First-principles data

[r²SCAN] Rb₃LiBe₂F₈ in P3̄m1: atomic volume = 14.2 Å³ per atom
[HSE] RbBi₂F₇ in C2: atomic volume = 18.8 Å³ per atom
[r²SCAN with independent particles and HSE06's gap, where absorption reaches 1 per μm] LaB₃O₆ in C2/c, gap: HSE06, wavelength: 589, thickness: 500: optical absorption edge taken at α = 1 μm⁻¹ = 7.43 eV
[r²SCAN+rVV10] Tl₃PbF₅ in P4/nmm: formation enthalpy = -2.11 eV/atom
[r²SCAN] CaBeSiO₄ in P2₁/c: magnetization M = 0.00 μB per atom
[r²SCAN] CdSO₃ in P2₁/c: mass density = 4.60 g/cc, decomposition energy ΔEd (compound minus competing phases) = 106 meV per atom, E_coh per atom = 3.86 eV/atom
[r²SCAN] BaAc2P2 in P4/nmm: magnetic energy difference ΔE = E_other − EFM (lowest-energy other order) = 113 meV per magnetic atom
[GGA-PBE] RbAu in I4₁md: atomic volume = 44.1 Å³ per atom; vs experiment: RbAu (Pm-3m): volume = 34.41 Å³/atom (293 K, diffraction)
[r²SCAN+U] AcBi₂NiReO₉ in P2₁: computed direct band gap = 1.59 eV
[r²SCAN] LiAg2InF6 in Fm-3m: mass density = 5.86 g/cc, E_coh per atom = 3.69 eV/atom
[optB86b-vdW] Ba₃Sc₂O₅Cl₂ in I4/mmm: mass density = 5.02 g/cc, decomposition energy ΔEd (compound minus competing phases) = -20 meV per atom
[r²SCAN+rVV10] CaMg₄CdN₄ in P3̄m1: mass density = 3.98 g/cc, decomposition energy ΔEd (compound minus competing phases) = 115 meV per atom, E_coh per atom = 3.73 eV/atom
[r²SCAN] PbSb2O6-type CaSb₂O₆: magnetization M = 0.00 μB per atom
[GGA-PBE] U₃BC₃ in P4/nmm: atomic volume = 13.6 Å³ per atom
[r²SCAN] BaSrFe₂O₆ in P4/mmm: atomic volume = 11.7 Å³ per atom
[HSE] NaAgS in Fddd: computed energy band gap = 3.07 eV
[r²SCAN] W₂MoO₉ in Cmm2: computed energy band gap = 2.36 eV
[r²SCAN+rVV10] Hf5ZnTe2 in I4/mcm: magnetization M = 0.00 μB per atom
[r²SCAN] BaLaMn2O6 in P4/mmm: formation enthalpy = -2.81 eV/atom
[GGA-PBE] TiTaCo in Fddd: shear modulus = 39 GPa, modulus of elasticity = 109 GPa
[GGA-PBE] NiFeGaO₄ in Imma: atomic volume = 10.4 Å³ per atom
[r²SCAN] ZrMo₃ in Pm3̄n: computed energy band gap = 0.00 eV
[r²SCAN+U] Ni₂FeF₆ in P4₂/mnm: formation enthalpy = -2.38 eV/atom
[r²SCAN+D3] HfCl2 in Pnma: magnetization M = 0.00 μB per atom